| crystal | space group | case | method | remark | result | observed |
|---|---|---|---|---|---|---|
| trigonal Al₂ScN₃ | P3m1, no. 156 | +4.5% uniaxial strain along [1-100] | HSE03 | - | calculated smallest valence-to-conduction band gap at the same k-point 4.215 eV | - |
| orthorhombic ordered Si₀.₅Ge₀.₅ | Pmma, no. 51 | -2% biaxial strain in the (010) plane | rSCAN | without LO-TO splitting | maximum zone-center phonon frequency (no LO-TO splitting) 513 cm⁻¹ | Si0.5Ge0.5 (diamond-type random alloy, Fd-3m): highest zone-centre phonon = 490 cm⁻¹ (film, 300 K, Raman scattering) |
| orthorhombic ordered Hf₀.₅Ti₀.₅O₂ | Pmmm, no. 47 | - | LDA | - | hole effective mass (harmonic mean over directions) 2.099 m₀ | - |
| rock-salt YAs | Fm3̄m, no. 225 | on the lattice of YP | LDA | - | electronic DOS in a window of about ±0.2 eV centered on the Fermi energy 0.122 states/eV per atom | - |
| monoclinic LiCuV₂O₆ | C2/c, no. 15 | - | r²SCAN | - | maximum spin magnetic moment on a single atom 0.000 μ_B | - |
| blue gold (AuIn₂) | - | - | PBE | - | mean atomic volume 24.7 Å^3/atom | volume = 22.91 Å³/atom (diffraction) |
| monoclinic NbW₃S₄Se₄ | Pm, no. 6 | - | GFN1-xTB (tight binding) | - | mean atomic volume 17.6 Å^3/atom | - |
| orthorhombic V₃CrO₈ | Cmmm, no. 65 | +1.5% biaxial strain in the (001) plane, other dimensions held | HSE06 | - | calculated bandgap 0.00 eV | - |
| trigonal LiMg₂ | P3̄m1, no. 164 | - | PBEsol | - | electronic DOS in a window of about ±0.2 eV centered on the Fermi energy 0.439 states/eV per atom; arithmetic mean of the Voigt and Reuss shear moduli 14.91 GPa; polycrystalline Young's modulus (Hill) 38.05 GPa; elastic modulus C11 51.96 GPa; elastic modulus C12 28.92 GPa; elastic modulus C13 7.92 GPa | - |
| SbNbC2 | - | sheet | PBEsol | - | mean 2D Young's modulus 132.4 N/m | - |
| Hf₂SnS₅Se | - | two-dimensional crystal | PBEsol | - | calculated smallest valence-to-conduction band gap at the same k-point 1.195 eV | - |
| InAlSb2 | P-4m2 | - | LDA | - | elastic modulus C33 72.29 GPa; elastic modulus C44 33.09 GPa; νH 0.286; calculated Vickers hardness (empirical relation) 3.864 GPa; aggregate compressional wave velocity VP 4.073 km s⁻¹; speed of sound (shear waves, polycrystal) 2.231 km s⁻¹ | - |
| NiAs-type CrAs | P6₃/mmc, no. 194 | - | rSCAN | - | electronic DOS in a window of about ±0.2 eV centered on the Fermi energy 0.493 states/eV per atom; mean magnitude of the group velocity on the Fermi surface 4.912 10⁵ m/s; spin polarization ratio near the Fermi energy 41.60 %; maximum spin magnetic moment on a single atom 2.862 μ_B | CrAs (orthorhombic MnP-type, Pnma): ordered moment = 1.7 μB (powder, for Cr, neutron diffraction) |
| orthorhombic CaCdZn₂O₄ | Amm2, no. 38 | +3% biaxial strain in the (010) plane, other dimensions held | r²SCAN | - | conduction-band effective mass 0.23 m₀ | - |
| hexagonal GaN | P6₃/mmc, no. 194 | - | PBE+D3(BJ)-ATM | - | calculated bandgap 1.34 eV | GaN (wurtzite, P63mc): band gap = 3.42 eV |
| monoclinic Ga₂Al₂GeO₈ | Cm, no. 8 | - | PBEsol | doubtful | hole effective mass (harmonic mean over directions) 3.506 m₀ | - |
| tetragonal ScTaO₄ | P4̄m2, no. 115 | - | PBEsol | - | unit cell dimension a 3.486 Å; lattice parameter c 5.147 Å; volumetric mass density 7.698 g/cc; mean nearest-neighbour distance 2.015 Å; shortest Ta–X distance (X in the first shell) 1.978 Å; largest Ta–ligand distance in the first coordination shell 1.978 Å | - |
| tetragonal Cu₂CdSnO₄ | I4mm, no. 107 | - | r²SCAN+D3(BJ) | - | electronic DOS in a window of about ±0.2 eV centered on the Fermi energy 0.378 states/eV per atom | - |
| Na2Li2OSe | R3m | - | PBEsol | doubtful | hole effective mass (harmonic mean over directions) 0.656 m₀ | - |
| tetragonal Hf₃Si₅C₈ | P4̄, no. 81 | - | HSE06@PBE | - | calculated smallest valence-to-conduction band gap at the same k-point 1.301 eV | - |
| β-quartz SiO₂ | - | +2.4% biaxial strain in the (10-10) plane | PBEsol | - | strain energy 9.865 meV atom⁻¹; mean in-plane stress σ∥ (positive = tensile) 4.914 GPa | - |
| Y2GeSiO7 | Cm | - | WC | - | mean atomic volume 13.5 Å^3/atom | - |
| trigonal Al₃P₂As | P3m1, no. 156 | +1.5% uniaxial strain along [0001], other dimensions held | SevenNet-0 (machine-learned potential) | - | lowest optical phonon frequency at Γ (imaginary shown as negative) 86.44 cm⁻¹ | - |
| tetragonal Y₂Pd₂Pb | P4/mbm, no. 127 | +1% uniaxial strain along [001] | PBEsol | doubtful | electronic DOS in a window of about ±0.2 eV centered on the Fermi energy 0.559 states/eV per atom; strain energy 0.532 meV atom⁻¹ | - |
| tetragonal HfZrSi₂O₈ | I4̄m2, no. 119 | +2% biaxial strain in the (110) plane | PBE | - | calculated bandgap 4.54 eV | - |
| Ga5AlN6 | Cm | +1.5% biaxial strain in the (100) plane | PBE | - | unit cell dimension a 16.50 Å; unit cell dimension b 3.251 Å; lattice parameter c 5.289 Å; volumetric mass density 5.381 g/cc; mean nearest-neighbour distance 1.954 Å; shortest Al–X distance (X in the first shell) 1.909 Å | - |
| cubic IrAg₃N | Pm3̄m, no. 221 | - | SevenNet-0 (machine-learned potential) | - | formation energy from the elements 1.12 eV/atom | - |
| tetragonal La₃Ti₂AlO₉ | P4/mmm, no. 123 | at 16 GPa | LDA | - | mean atomic volume 10.6 Å^3/atom | - |
| tetragonal LiPbN | P4₂/mmc, no. 131 | at 3 GPa | r²SCAN+rVV10 | - | electronic DOS in a window of about ±0.2 eV centered on the Fermi energy 0.221 states/eV per atom | - |
| tetragonal AuF | I4/mmm, no. 139 | - | PBEsol+D3(BJ) | - | electronic DOS in a window of about ±0.2 eV centered on the Fermi energy 0.989 states/eV per atom; mean magnitude of the group velocity on the Fermi surface 2.038 10⁵ m/s | - |
| hexagonal CdSnS₂ | P6̄m2, no. 187 | - | rVV10 | without LO-TO splitting | maximum zone-center phonon frequency (no LO-TO splitting) 288 cm⁻¹ | - |
| Ta6AuAg | Pm-3 | - | EAM (force field) | without LO-TO splitting | maximum zone-center phonon frequency (no LO-TO splitting) 198 cm⁻¹ | - |